At the r2SCAN+D3(BJ) level, InLi2F3 (Immm) (at 4.5 GPa) shows a volume per atom of 11 Å^3/atom.

At the DFT (PBEsol) level, CrFeSi2 (P21, monoclinic) (+3% uniaxial strain parallel to [100]) shows a volume per atom of 11 Å^3/atom.

At the PET-OMAD-S (machine-learned potential) level, CSi7 (Pm, monoclinic) shows a volume per atom of 17 Å^3/atom.

According to DFT (LDA), CdGeO2Br2 (Pmm2) has a volume per atom of 18 Å^3/atom.

At the DFT (r2SCAN) level, GeSi2O6 (C222, orthorhombic) (-1.6% equibiaxial strain in (001)) shows a volume per atom of 14 Å^3/atom.

At the MACE-MPA-0 (machine-learned potential) level, MgZn2-type Mg2Ba shows a volume per atom of 34 Å^3/atom. Measurements on it find a volume of 34.04 Å³/atom (293 K, diffraction).

According to GFN1-xTB (tight binding), ordered Ga0.25Al0.75As (Amm2, orthorhombic) (-3% uniaxial strain parallel to [100]) has a volume per atom of 22 Å^3/atom.

At the DFT (r2SCAN) level, NaNO3 (R3m, rhombohedral) shows a volume per atom of 12 Å^3/atom. Experiment gives NaNO3 (R-3c) a volume of 12.69 Å³/atom (diffraction).